Computed values

With r²SCAN+U, we obtain for ZrTi2O6 (P1) a net magnetic moment of 0.00 μB per atom.

Calculations on Ag12Zn11In12HfSe36 (P1) with HSE yield a calculated band gap of 0.47 eV.

Calculations on Y5AsSe4 (Immm) with a learned potential, Reuss's bound at 300 K, on a structure that the potential relaxed and DFT didn't yield a Reuss bulk modulus at 300 K by a learned potential of 85.4 GPa.

With r²SCAN, we obtain for ScNi5 (P6/mmm) a formation energy of -0.26 eV per atom.

With r²SCAN+U ΔSCF, scaled to measurement, we obtain for GdBrF2 (P2_1/m) an estimated energy of Ce³⁺'s lowest 4f-5d absorption of 4.36 eV.

Calculations on Mn3Fe8Si5 (Pm-3m) with r²SCAN yield a shear modulus of 150 GPa and a Young's modulus of 372 GPa.

With HSE, we obtain for stannite Cu2ZnSiS4 (I-42m) a calculated band gap of 2.55 eV. Experimentally, Cu2ZnSiS4 (orthorhombic, wurtzite-derived, Pmn21) has a band gap of 3.04 eV.

Calculations on AgBiW2O8 (C2/m) with r²SCAN yield an electronic permittivity by r2SCAN of 5.21.

Calculations on Sr8Pt7GeTe8O48 (P312) with r²SCANh yield a net magnetic moment of 0.00 μB per atom.

Calculations on Ce4Ni3Ga16 (P4/mmm) with r²SCAN yield a formation energy of -0.54 eV per atom.

Calculations on Pt2In2O7 (Fd-3m) with r²SCAN yield a calculated band gap of 2.74 eV.

With r²SCAN+U, we obtain for Co2P2O7 (P2_1/c) a largest atomic moment of 2.62 μB, a magnetisation of 0.00 T and a lead of parallel spins over the best other order of -3 meV per magnetic atom.

With r²SCAN+rVV10, we obtain for SrAgTeF (P4/nmm) a density of 6.36 g/cm³, an energy above competing phases of -24 meV/atom and a cohesive energy of 4.28 eV/atom.

Calculations on HfZr5N5 (C2/m) with r²SCAN yield an elongation of the equilibrium shape of 1, a flatness of the equilibrium shape of 1.001, a share of the equilibrium shape on its main form of face of 33 %, a mean surface energy of the equilibrium shape of 1.67 J/m², a formation energy of a 5 nm particle of -1.588 eV per atom and a sphericity of the equilibrium shape of 0.82.

With HSE, we obtain for BaMg2O3 (Cmc2_1) a calculated least direct gap of 5.18 eV and a calculated band gap with spin-orbit coupling of 5.06 eV.

Calculations on Hg2CdTe2Se (Imm2) with HSE yield a calculated band gap of 0.37 eV.

With r²SCANh, we obtain for Cu8Ge8O7N8S (Cm) a volume of 13.5 Å³ per atom.

With G0W0 from r²SCAN, we obtain for Ag2InGaTe4 (I-4) a calculated band gap by G0W0 of 1.17 eV. Measurements on AgGa0.5In0.5Te2 (alloy, I-42d) find a band gap of 1.14 eV (film, optical absorption).

With r²SCAN, we obtain for Zr3CuO(130) surface (Cmcm) a work function of 3.65 eV.

Calculations on CeCoAl4(001) surface (Pmma) with r²SCAN yield a work function of 3.07 eV.

Calculations on CaZn (Cmcm) with r²SCAN yield a net magnetic moment of 0.00 μB per atom.

Calculations on TiSi2O6 (C2) with r²SCAN yield a volume of 14.2 Å³ per atom.

With r²SCAN, we obtain for Ca2BiVO6 (Cmc2_1) a calculated band gap of 3.25 eV.

Calculations on In4Sb3As (P-43m) with r²SCAN+rVV10 yield a density of 5.66 g/cm³, an energy above competing phases of 15 meV/atom and a cohesive energy of 2.98 eV/atom.